Simulation summary

Formula, Symmetry, Case, lab value, Functional, Result
Ag1 Cu1 F4 Na1, Pc, "+6.75% shear, axes [010] and [001]", -, LDA, shear stress 1.315 GPa
Mo1 P1, P-6m2, -0.5% (0001) biaxial strain, unstrained Mo1 P1 (P-6m2): volume 14.35 Å³/atom (diffraction), PET-MAD-S 1.6 (machine-learned potential), volume 14.3 Å³/atom
Cu6TaNbSe8, P-42m, -, -, PET-OMAD-S (machine-learned potential), elastic constant C44 17.97 GPa
HgMgSe2, P3m1, -, -, GGA-PBEsol, computed band gap 0.00 eV
Ag2CuSn, P3m1, -, -, LDA, volume 17.0 Å³/atom
Al5 In1 N6, Cm, -1.5% [100] uniaxial strain, -, GGA-PBEsol, "energy relative to the unstrained cell 2.262 meV/atom; uniaxial stress, positive in tension -4.194 GPa"
Ag1 Li5 O2 S1, P4/mmm, +1.5% [100] uniaxial strain, -, MACE-MPA-0 (machine-learned potential), volume 14.1 Å³/atom
O4 Si1 Sn1, C2/m, +1% (100) biaxial strain, -, MACE-MPA-0 (machine-learned potential), "energy relative to the unstrained cell 0.729 meV/atom; mean in-plane stress, positive in tension 0.559 GPa"